Calculated properties

| formula | space group | case | method | volume per atom [Å3/atom] | measured |
|---|---|---|---|---|---|
| Zn6As3BrCl2 | P31m | - | r2SCAN+D3(BJ) | 24 | - |
| orthorhombic TiLa2O5 | - | +2% equibiaxial strain in (010) | r2SCAN | 16 | unstrained TiLa2O5 (Pnma): volume 15.47 Å³/atom (diffraction) |
| wurtzite InSb | P63mc | - | PW91 | 37 | InSb (F-43m): volume 33.98 Å³/atom (diffraction) |
| ordered Ge0.5Si0.5O2 | C222_1 | - | MACE-MPA-0 (machine-learned potential) | 16 | - |
| V6W6Fe | R-3m | - | PBE | 14 | - |
| Ga2SiTe | P3m1 | +2% equibiaxial strain in (0001) | PBE+D4 | 26 | - |
| CsLuTi2O6 | Amm2 | at 1.5 GPa | PBEsol | 12 | - |
| CrNb4TaN6 | P3m1 | uniaxial strain ε = -0.8% along [11-20] | PET-MAD-S 1.6 (machine-learned potential) | 10 | - |
| Pb2RuZrO6 | I4/m | - | SevenNet-0 (machine-learned potential) | 14 | - |
| 1T-titanium diselenide | - | +1% equibiaxial strain in (0001) | r2SCAN+D3(BJ) | 22 | unstrained TiSe2 (P-3m1): volume 21.80 Å³/atom (diffraction) |
| TiSnPb2O6 | P4/mmm | at 3 gigapascals | PET-MAD-S 1.6 (machine-learned potential) | 13 | - |
| α-titanium | P6_3/mmc | - | PBEsol | 17 | volume 17.64 Å³/atom (diffraction) |